Calculated properties

| Formula | Space group | System | observed | Theory | Remark | Result |
|---|---|---|---|---|---|---|
| BiCuMnSe3(100) surface | P21/m, no. 11 | 15.1 Å thick film | - | DFT-LDA | not the ground state | largest single-site spin moment (m_max) 4.061 Bohr magnetons |
| BiIn2IrO8(010) surface | Cmmm, no. 65 | 3.5 Å thick film | - | optB88-vdW | not the ground state | largest single-site spin moment (m_max) 0.816 Bohr magnetons |
| Cl6Li2Os | R-3, no. 148 | two-dimensional (2D) nanosheet, number of layers: 1 | - | r2SCAN+SOC | - | largest single-site spin moment (m_max) 1.420 Bohr magnetons; maximum absolute local orbital moment 0.476 Bohr magnetons |
| I4MoOTl | C2, no. 5 | two-dimensional (2D) nanosheet, 2 layers thick | - | HSE06 hybrid DFT | not the ground state | largest single-site spin moment (m_max) 0.505 Bohr magnetons |
| Ca2FeO6Sb | P21/c, no. 14 | - | - | r2SCAN+rVV10 | not the ground state | largest single-site spin moment (m_max) 4.072 Bohr magnetons |
| Sr3LaTa2Fe2O12 | P1 | - | - | DFT (PBEsol) | - | largest single-site spin moment (m_max) 3.711 Bohr magnetons |
| TmVO4 | I41/amd | - | - | GAM | - | largest single-site spin moment (m_max) 1.661 Bohr magnetons |
| La3MnGaSe7 | P63 | - | - | DFT (PBEsol) | not the ground state | largest single-site spin moment (m_max) 4.253 Bohr magnetons |
| AgRb2Se4V(100) surface | Fddd, no. 70 | 4.4 Å thick film | - | r2SCAN meta-GGA | - | largest single-site spin moment (m_max) 2.426 Bohr magnetons |
| ClEuO3Ti | - | (100)-oriented slab, with a thickness of about 9 Å | - | vdW-DF2 | - | largest single-site spin moment (m_max) 6.001 Bohr magnetons |
| CuC4N2H4Cl2 | - | sheet | - | TASK | - | largest single-site spin moment (m_max) 0.582 Bohr magnetons |
| GdSeO3Cl | Pnma | F substituting for O (2-fold site), 1 in 12 | - | DFT (PBEsol) | - | largest single-site spin moment (m_max) 6.854 Bohr magnetons |
| Ni8N | Fm-3m | - | - | HISS | doubtful: the cells may be in different spin or electronic states, so their differences needn't come from the stated change | largest single-site spin moment (m_max) 0.851 Bohr magnetons |
| BrMnSbSe2(001) surface | Pnma, no. 62 | 12.7 Å thick film | - | HISS | not the ground state | largest single-site spin moment (m_max) 4.674 Bohr magnetons |
| F6FrRu(11-20) surface | R-3m, no. 166 | 8.1 Å thick film | - | HSE06 hybrid DFT | - | largest single-site spin moment (m_max) 1.881 Bohr magnetons |
| CCr2Ga(11-20) surface | R-3m, no. 166 | 7.1 Å thick film | - | DFT (PBEsol) | doubtful: differences from other cells or methods may come from unequal k-meshes, smearings or other settings | largest single-site spin moment (m_max) 1.981 Bohr magnetons |
| CsF6FeGa(11-20) surface | P312, no. 149 | 5.4 Å thick film | - | DFT-LDA | - | largest single-site spin moment (m_max) 3.606 Bohr magnetons |
| monoclinic wolframite-type CuWO4 | P2/c | - | CuWO4 (triclinic cuproscheelite, P-1): ordered moment 0.67 μB (for Cu) | GAM | not the ground state | largest single-site spin moment (m_max) 0.571 Bohr magnetons |
| CuIO6Sr(11-20) surface | P312, no. 149 | 7.7 Å thick film | - | r2SCAN+D4 | - | largest single-site spin moment (m_max) 0.656 Bohr magnetons |
| CdCeCsSe3 | Cmcm, no. 63 | - | - | HSE06 hybrid DFT | - | largest single-site spin moment (m_max) 0.990 Bohr magnetons |
| Ba2LaO6Ru | Fm-3m, no. 225 | - | Ba2LaO6Ru (P-1): ordered moment 1.96 μB (powder, for Ru, neutron diffraction) | DFT (PBEsol) | not the ground state | largest single-site spin moment (m_max) 1.647 Bohr magnetons |
| VAlO3 | P21/m | (100) surface, 4.9 Å film | - | HSE06 hybrid DFT | not the ground state | largest single-site spin moment (m_max) 1.471 Bohr magnetons |
| AlCoTiV(110) surface | F-43m, no. 216 | 10.5 Å thick film | - | r2SCAN meta-GGA | - | largest single-site spin moment (m_max) 2.370 Bohr magnetons |
| Co3CsO6 | C2/m, no. 12 | - | - | HISS | - | largest single-site spin moment (m_max) 1.015 Bohr magnetons |
| hexagonal perovskite Ba3NaO9Ru2 | - | - | - | optB86b-vdW | not the ground state | largest single-site spin moment (m_max) 1.515 Bohr magnetons |
| Br5Cs2FRe(100) surface | I4mm, no. 107 | 7.5 Å thick film | - | r2SCAN meta-GGA | not the ground state | largest single-site spin moment (m_max) 1.624 Bohr magnetons |
| CdTe6Zn5 | P3m1, no. 156 | Sb_Zn (site 4 of 5), 1-in-15 replacement | - | DFT (PBEsol) | doubtful | largest single-site spin moment (m_max) 0.026 Bohr magnetons |
| TaVO5 | Pnma | C substituting for O (site 3 of 4), 1 in 20 | - | r2SCAN meta-GGA | doubtful: differences from other cells or methods may come from unequal k-meshes, smearings or other settings | largest single-site spin moment (m_max) 0.905 Bohr magnetons |
| Rb2LiCrBr6 | P-3m1 | - | - | DFT (PBEsol) | - | largest single-site spin moment (m_max) 2.858 Bohr magnetons |
| Ca2Mn2O2SSe | P1, no. 1 | - | - | r2SCAN+rVV10 | - | largest single-site spin moment (m_max) 3.995 Bohr magnetons |
| FO4PV | P-1, no. 2 | - | - | DFT (PBEsol) | - | largest single-site spin moment (m_max) 0.898 Bohr magnetons |
| Al2Ga2P3Sb | P3m1, no. 156 | neutral Al_Sb, supercell size: 32 atoms | - | DFT-LDA | - | largest single-site spin moment (m_max) 0.000 Bohr magnetons |